Nb5Ga3 (I4/mcm): theory against experiment

### Formation energy
| source | value | notes |
|---|---|---|
| AM05 | -0.383 eV/atom | calculated |
| vdW-DF3-opt2 | -0.33 eV/atom | calculated |
| r2SCAN-L | -0.358 eV/atom | calculated |
| RPBE | -0.321 eV/atom | calculated |
| r2SCANh | -0.456 eV/atom | calculated |
| B3LYP | -0.36 eV/atom | calculated |
| LAK | -0.444 eV/atom | calculated |
| revTPSS | -0.423 eV/atom | calculated |
| GGA-PBE | -0.336 eV/atom | calculated |
| PBE0 | -0.475 eV/atom | calculated |
| GGA-PBEsol | -0.37 eV/atom | calculated |
| HSE06 hybrid DFT | -0.442 eV/atom | calculated |
| r2SCAN meta-GGA | -0.411 eV/atom | calculated |
| DFT-LDA | -0.374 eV/atom | calculated |
| measured | -212 kJ/mol, or -0.275 eV per atom | formation enthalpy, give or take 0.018, by direct synthesis calorimetry |
| measured | -212 kJ/mol, or -0.2747 eV/atom | formation enthalpy, powder, high-temperature direct synthesis calorimetry |

### Lattice constant a
| source | value | notes |
|---|---|---|
| HSE06 hybrid DFT | 10.29 Å | calculated |
| r2SCAN+D3 | 10.27 Å | calculated |
| BLYP | 10.49 Å | calculated |
| PBE0 | 10.3 Å | calculated |
| GGA-PBE | 10.36 Å | calculated |
| r2SCAN meta-GGA | 10.31 Å | calculated |
| revTPSS | 10.26 Å | calculated |
| BEEF-vdW | 10.37 Å | calculated |
| revPBE+D3 | 10.19 Å | calculated |
| HSEsol | 10.23 Å | calculated |
| DFT-LDA | 10.17 Å | calculated |
| GGA-PBEsol | 10.24 Å | calculated |
| MS2 | 10.27 Å | calculated |
| vdW-DF3-opt2 | 10.29 Å | calculated |
| measured | 10.301 Å | diffraction |
| measured | 10.306 Å | W5Si3 type |
| measured | 10.32 Å | W5Si3 type |